{"formula": "FeLi10MnN4", "sg": "P6/mmm", "xc": "r2SCAN", "remark": "the magnetic order is undecided", "largest site-resolved magnetic moment [μB]": 3.29, "μ0M [T]": 0.47, "absolute spin polarisation at the Fermi level [%]": 77, "magnetic energy difference ΔE = E_other − EFM (lowest-energy other order) [meV per magnetic atom]": 1}
{"formula": "BrCl2Mo", "sg": "Cmcm", "xc": "r2SCAN+U+rVV10", "largest site-resolved magnetic moment [μB]": 2.10, "μ0M [T]": 0.00, "magnetic energy difference ΔE = E_other − EFM (lowest-energy other order) [meV per magnetic atom]": -138}
{"formula": "Mn2O6Te", "sg": "P-31c", "xc": "PBE", "largest site-resolved magnetic moment [μB]": 4.07, "μ0M [T]": 0.00, "magnetic energy difference ΔE = E_other − EFM (lowest-energy other order) [meV per magnetic atom]": -34}
{"formula": "GdHg6In", "sg": "P63/mmc", "xc": "r2SCAN", "largest site-resolved magnetic moment [μB]": 7.43, "μ0M [T]": 0.47, "absolute spin polarisation at the Fermi level [%]": 40, "magnetic energy difference ΔE = E_other − EFM (lowest-energy other order) [meV per magnetic atom]": 27}
{"formula": "Ni9Sn", "sg": "Cmmm", "xc": "r2SCAN", "remark": "the magnetic order is undecided", "largest site-resolved magnetic moment [μB]": 0.86, "μ0M [T]": 0.53, "absolute spin polarisation at the Fermi level [%]": 69, "magnetic energy difference ΔE = E_other − EFM (lowest-energy other order) [meV per magnetic atom]": 0.0}
{"formula": "pyrophanite (manganese(II) titanate)", "sg": "R-3", "xc": "r2SCAN+U", "largest site-resolved magnetic moment [μB]": 4.15, "μ0M [T]": 0.00, "magnetic energy difference ΔE = E_other − EFM (lowest-energy other order) [meV per magnetic atom]": -29, "experiment": "ordered moment = 4.55 μB (for Mn, at 4.2 K, by neutron diffraction)"}
{"formula": "AgCoO8S2", "sg": "P-1", "xc": "r2SCAN+U", "largest site-resolved magnetic moment [μB]": 2.64, "μ0M [T]": 0.00}
{"formula": "CdIrNa2O4", "sg": "P2/m", "xc": "r2SCAN", "largest site-resolved magnetic moment [μB]": 0.44, "μ0M [T]": 0.12, "magnetic energy difference ΔE = E_other − EFM (lowest-energy other order) [meV per magnetic atom]": 71}
{"formula": "BaErFe4O7", "sg": "C2", "xc": "r2SCAN+U", "remark": "4f moments left out", "largest site-resolved magnetic moment [μB]": 3.54, "μ0M [T]": 0.00, "magnetic energy difference ΔE = E_other − EFM (lowest-energy other order) [meV per magnetic atom]": -46}
{"formula": "Cl6FeNi2", "sg": "P-31m", "xc": "PBE", "largest site-resolved magnetic moment [μB]": 3.51, "μ0M [T]": 0.00, "magnetic energy difference ΔE = E_other − EFM (lowest-energy other order) [meV per magnetic atom]": -15}
{"formula": "double perovskite YNMO", "xc": "r2SCAN+U", "largest site-resolved magnetic moment [μB]": 2.71, "μ0M [T]": 0.54, "magnetic energy difference ΔE = E_other − EFM (lowest-energy other order) [meV per magnetic atom]": 13, "experiment": "ordered moment = 3.12 μB (for Mn, 10 K, neutron powder diffraction), saturation moment per atom = 0.485 μB (polycrystal, magnetisation at 5 K and 5 T)"}
{"formula": "D03 Co3Fe", "xc": "PBE", "largest site-resolved magnetic moment [μB]": 2.68, "μ0M [T]": 2.05, "absolute spin polarisation at the Fermi level [%]": 77, "magnetic energy difference ΔE = E_other − EFM (lowest-energy other order) [meV per magnetic atom]": 198}
{"formula": "CrAsTe3", "sg": "P3m1", "xc": "r2SCAN+rVV10", "largest site-resolved magnetic moment [μB]": 3.19, "μ0M [T]": 0.00, "magnetic energy difference ΔE = E_other − EFM (lowest-energy other order) [meV per magnetic atom]": -1}
{"formula": "NbPbS3", "sg": "Pma2", "xc": "r2SCAN", "largest site-resolved magnetic moment [μB]": 0.38, "μ0M [T]": 0.00, "absolute spin polarisation at the Fermi level [%]": 0.0, "magnetic energy difference ΔE = E_other − EFM (lowest-energy other order) [meV per magnetic atom]": -27}
{"formula": "Zn2CoSe3·8H2O", "sg": "Pmn2_1", "xc": "r2SCAN+rVV10", "remark": "the magnetic order is undecided", "largest site-resolved magnetic moment [μB]": 2.36, "μ0M [T]": 0.00, "magnetic energy difference ΔE = E_other − EFM (lowest-energy other order) [meV per magnetic atom]": -80}
{"formula": "BO4PbRu", "sg": "Pnma", "xc": "r2SCAN", "largest site-resolved magnetic moment [μB]": 0.63, "μ0M [T]": 0.13, "magnetic energy difference ΔE = E_other − EFM (lowest-energy other order) [meV per magnetic atom]": 2}
{"formula": "Cr4CuInSe8", "sg": "F-43m", "xc": "r2SCAN", "largest site-resolved magnetic moment [μB]": 2.94, "μ0M [T]": 0.46, "magnetic energy difference ΔE = E_other − EFM (lowest-energy other order) [meV per magnetic atom]": 8}
{"formula": "BaCoGe2O6", "sg": "I4/m", "xc": "r2SCAN+U", "largest site-resolved magnetic moment [μB]": 2.53, "μ0M [T]": 0.00, "magnetic energy difference ΔE = E_other − EFM (lowest-energy other order) [meV per magnetic atom]": -1}
{"formula": "SrFe2O4", "sg": "R32", "xc": "r2SCAN+U", "largest site-resolved magnetic moment [μB]": 3.62, "μ0M [T]": 0.00, "magnetic energy difference ΔE = E_other − EFM (lowest-energy other order) [meV per magnetic atom]": -357}
{"formula": "EuGa2", "sg": "I4_1/amd", "xc": "PBE", "largest site-resolved magnetic moment [μB]": 6.78, "μ0M [T]": 1.17, "absolute spin polarisation at the Fermi level [%]": 30, "magnetic energy difference ΔE = E_other − EFM (lowest-energy other order) [meV per magnetic atom]": 1}
{"formula": "Co2F7", "sg": "P1", "xc": "r2SCAN", "largest site-resolved magnetic moment [μB]": 2.84, "μ0M [T]": 0.53, "magnetic energy difference ΔE = E_other − EFM (lowest-energy other order) [meV per magnetic atom]": 0.0}
{"formula": "Mn19O20Pb", "sg": "I-4", "xc": "r2SCAN+U", "largest site-resolved magnetic moment [μB]": 4.01, "μ0M [T]": 0.11, "magnetic energy difference ΔE = E_other − EFM (lowest-energy other order) [meV per magnetic atom]": -167}
{"formula": "Ru2TaV", "sg": "P4/mmm", "xc": "PBE", "largest site-resolved magnetic moment [μB]": 1.05, "μ0M [T]": 0.28, "absolute spin polarisation at the Fermi level [%]": 69, "magnetic energy difference ΔE = E_other − EFM (lowest-energy other order) [meV per magnetic atom]": 3}
{"formula": "manganese bismuth telluride (Bi2MnTe4)", "sg": "R-3m", "xc": "r2SCAN+rVV10", "largest site-resolved magnetic moment [μB]": 4.47, "μ0M [T]": 0.00, "magnetic energy difference ΔE = E_other − EFM (lowest-energy other order) [meV per magnetic atom]": -2, "experiment": "ordered moment = 4.04 μB (for Mn, 10 K, neutron powder diffraction)"}